Computed values

- AlH$_3$ (Fd$\bar{3}$m): DFT (r2SCAN) formation energy -0.06 eV per atom [expt.: formation enthalpy = -7.99 kJ/mol (by differential scanning calorimetry)]
- Cd$_3$Zn$_2$Cl$_{10}$ (R$\bar{3}$m): r²SCAN+rVV10 calculated excess of a free layer's least direct gap over its band gap 0.01 eV, depth of a free layer's highest filled level below the vacuum's 8.35 eV, step in the vacuum level across a free layer 0.00 eV, calculated excess of a free layer's band gap over the crystal's 0.03 eV, net moment of a free layer 0 μB per nm²
- synthetic diamond (C) grown at 1700 °C and containing beryllium impurities at 10^19.05 per cm³: VASP (PBEsol) log10 of the holes per cm³ 12.75, log10 of the solubility per cm³ 12.49, supersaturation 3.15 eV
- Re Σ7(21$\bar{3}$0) grain boundary with B and C solutes: DFT (PBE) work of separation 5.13 J/m², embrittling potency -0.411 eV per solute, segregation energy of the least bound solute -0.354 eV, boundary expansion 0.299 Å